Calculated properties

PET-OMat-S (machine-learned potential) predicts that ErHf2Zr in Pmm2 has a bulk modulus of 82 GPa.
PET-OMat-S (machine-learned potential) predicts that In3Ga3As4Sb2 in P3m1 has a bulk modulus of 47 GPa.
r²SCAN predicts that GaInS$_{3}$ in R32 has a bulk modulus of 89 GPa.
SevenNet-l3i5 (machine-learned potential) predicts that layered hexagonal ScN has a bulk modulus of 126 GPa. Experiment gives ScN (Fm-3m) a bulk modulus of 221 GPa (powder, synchrotron XRD in a diamond anvil cell to 53.9 GPa).
GGA-PBE gives cubic Tl2AgTiF6 in Fm-3m, no. 225 (remark: doubtful) a bulk modulus of 19 GPa.
SevenNet-l3i5 (machine-learned potential) gives Ta$_{3}$HfO$_{8}$ in Immm a bulk modulus of 246 GPa.
PET-OMat-S (machine-learned potential) gives Pt3Ni3Ge2Si in Pm a bulk modulus of 174 GPa.
MACE-MPA-0 (machine-learned potential) gives Mg2PbP2 in P-4m2 a bulk modulus of 61 GPa.
EAM (force field) gives TaZr in P$\bar{3}$m1 (remark: doubtful: it relaxed to a cell whose proportions differ from the given one's by over 8%) a bulk modulus of 111 GPa.
PET-OMat-S (machine-learned potential) gives PdPtGeSi in Pm a bulk modulus of 144 GPa.
MACE-MPA-0+D3(BJ) (machine-learned potential) predicts that Ga$_{5}$InP$_{3}$As$_{3}$ in Pm has a bulk modulus of 77 GPa.
AM05 gives cubic ZrC a bulk modulus of 237 GPa. When ZrC (Fm-3m) is measured, the bulk modulus is 220 GPa (single crystal, 298 K).